[r2SCAN] Si7C (Pm): volume per atom = 17.3 A^3/atom
[GLLB-SC] CdAs2 (I4122), -0.8% biaxial strain in the (100) plane (remark: doubtful): hole effective mass (harmonic mean over directions) = 0.213 m_e; vs experiment: unstrained CdAs2 (tetragonal, I4122): hole mass = 0.346 m_e (single crystal, transverse, cyclotron resonance)
[rev-vdW-DF2] ordered HfTaS2.5Se1.5 (#156), at 1.5 GPa: volume per atom = 20.7 A^3/atom
[r2SCAN] YP5 (#11), +1% uniaxial deformation along [100]: calculated minimum direct band gap = 0.991 eV
[DD-RSH-CAM] C22H14N2 (#14): calculated electronic band gap = 3.71 eV
[HSE06] SrMnGe (P4/nmm) (remark: doubtful: it includes the strain energy of another functional's geometry): E_f = -0.20 eV/atom
[SCAN+rVV10] Ga4BP5 (#119): calculated minimum direct band gap = 0.871 eV
[PBEsol] FrCrTe2 (#166): electron effective mass = 0.21 m_e
[PET-OMat-S (machine-learned potential)] Co3AgAl3 (#107): Hill-averaged shear modulus GH = 21.31 GPa, Hill Young's modulus EH = 59.93 GPa, elastic constant C11 = 163.2 GPa, elastic constant C12 = 73.51 GPa, elastic constant C13 = 85.77 GPa, elastic constant C33 = 139.3 GPa
[HSE06] CsLiCdSe2 (#5): lattice parameter a = 6.238 angstrom, lattice parameter b = 6.237 angstrom, length of lattice vector c = 8.087 angstrom, density ρ = 4.691 g cm⁻³, average nearest-neighbor distance ⟨dNN⟩ = 2.902 angstrom
[PBEsol] Bi2O2Se (#139): hole effective mass (harmonic mean over directions) = 0.468 m_e; vs experiment: hole mass = 0.3 m_e (single crystal, transverse, ARPES)
[HSE06] PbGe2Si5 (#25), -1.2% uniaxial deformation along [001]: calculated electronic band gap = 0.55 eV
[PBEsol] Sc4Pt3Zn (P4/mmm): density ρ = 9.893 g cm⁻³, average nearest-neighbor distance ⟨dNN⟩ = 2.823 angstrom, lattice parameter a = 3.308 angstrom, length of lattice vector c = 12.74 angstrom, ⟨d⟩ from the Pt site to its 8 NNs = 2.821 angstrom
[HSE06] Rb4WO5 (#79): electron effective mass = 0.58 m_e
[r²SCAN+D4] Ne (#194): calculated electronic band gap = 13.33 eV; vs experiment: Ne (solid, Fm-3m): band gap = 21.4 eV (between occupied and unoccupied single-particle bands)
[PET-OMat-S+D3(BJ) (machine-learned potential)] C2H6Cd (#14), at 0.5 GPa: volume per atom = 9.7 A^3/atom; vs experiment: C2H6Cd (P21/c) at ambient pressure: volume = 11.16 Å³/atom (150 K, diffraction)